Calculated properties

VO2 (P-31m) / DFT (r2SCAN) / D_calc 4.83 g/cm^3 / cohesion energy 6.04 eV atom⁻¹ / density of states at the Fermi level 0.40 per eV per atom; vs measured: VO2 (monoclinic, P21/c): cohesive energy = 5.9241 eV per atom (0 K); VO2 (monoclinic, P21/c): density = 4.65 g/cm³ (X-ray density)
monoclinic CuPS (Cc) / HSEsol / calculated band gap 1.94 eV
orthorhombic Gd2Ir3Si5 (Ibam) / DFT (r2SCAN) / net spin moment 0.00 μ_B/atom
orthorhombic CuFMnP2Sr2 (Pmmn) / DFT (r2SCAN) / V/N 19.6 Å³/atom
rhombohedral BaMg5Sb4 (R3m) / HSEsol / calculated direct band gap 1.01 eV / D_calc 4.07 g/cm^3 / signed distance to the hull of all other phases (positive above) 36 meV atom⁻¹
monoclinic Ag3RbTe2 (C2/m) / hybrid DFT (HSE06) / calculated band gap 0.98 eV
monoclinic Ag2F14ZnZr2 (C2/m) / DFT (r2SCAN) / V/N 14.4 Å³/atom
cubic H6LaLiRu (F-43m) / DFT (PBE) / calculated band gap 2.38 eV
orthorhombic AgAsCa (Pnma) / DFT (PBE) / enthalpy of formation -0.78 eV atom⁻¹
hexagonal As4IO6Rb (P6/mmm) / r²SCAN+rVV10 / D_calc 4.53 g/cm^3 / signed distance to the hull of all other phases (positive above) -47 meV atom⁻¹ / cohesion energy 4.05 eV atom⁻¹
tetragonal F6Mn2V (P4_2/mnm) / DFT (r2SCAN) / maximum magnetic moment on an individual atom 4.23 μB / saturation magnetization 0.00 T / E(lowest non-FM order) − E(FM) -21.3 meV per magnetic atom
tetragonal Au2BaSe2 (P4_12_12) / hybrid DFT (HSE06) / calculated direct band gap 2.05 eV
orthorhombic LuO3Sc (Pnma) / DFT (PBE) / enthalpy of formation -3.48 eV atom⁻¹
FeO2 (P-31m) / r²SCAN+U / V/N 11.4 Å³/atom; vs measured: FeO2 (P1): volume = 14.21 Å³/atom (diffraction)
La2Ni3 (Cmce) / DFT (r2SCAN) / D_calc 7.95 g/cm^3 / signed distance to the hull of all other phases (positive above) 3 meV atom⁻¹ / cohesion energy 4.63 eV atom⁻¹ / density of states at the Fermi level 0.84 per eV per atom
trigonal CCl2Cr2 (P-3m1), transition: Néel / PBE force theorem / Curie–Weiss temperature from the magnetic force theorem -153 K / spin-wave bandwidth (magnetic force theorem) 431 meV / magnon velocity from the magnetic force theorem 74.2 km s⁻¹
tetragonal O6Os2Zn (P4_2/mnm), spin-restricted / DFT (r2SCAN) / enthalpy of formation -1.22 eV atom⁻¹
orthorhombic BClS (Amm2) / rev-vdW-DF2 / enthalpy of formation -0.67 eV atom⁻¹
orthorhombic Cl2FFe (Fddd) / r²SCAN+U / V/N 22.1 Å³/atom
monoclinic Ca3N7P3 (P2/c), gap: G0W0, wavelength: 589, thickness: 500 / r²SCAN with independent particles and G0W0's gap, where absorption reaches 1 per μm (remark: by direct transitions alone, 0.13 eV above the indirect gap) / photon energy at which the absorption coefficient reaches 1 μm⁻¹ 5.60 eV
cubic O4VYb (F-43m) / DFT (r2SCAN) / D_calc 2.86 g/cm^3 / signed distance to the hull of all other phases (positive above) 245 meV atom⁻¹ / cohesion energy 5.83 eV atom⁻¹
NaV2O4 (C2/m) / DFT (PBE) / V/N 11.7 Å³/atom; vs measured: NaV2O4 (C2/c): volume = 11.58 Å³/atom (293 K, diffraction)
Cs4CdBi2 (R-3m) / r²SCAN+rVV10 / V/N 56.4 Å³/atom
tetragonal LaNbO4 (I4_1/amd) / a learned potential, Reuss's bound at 300 K, on a structure that the potential relaxed and DFT didn't / K_R (300 K, MLIP) 117.5 GPa; vs measured: LaNbO4 (C2/c): bulk modulus = 111 GPa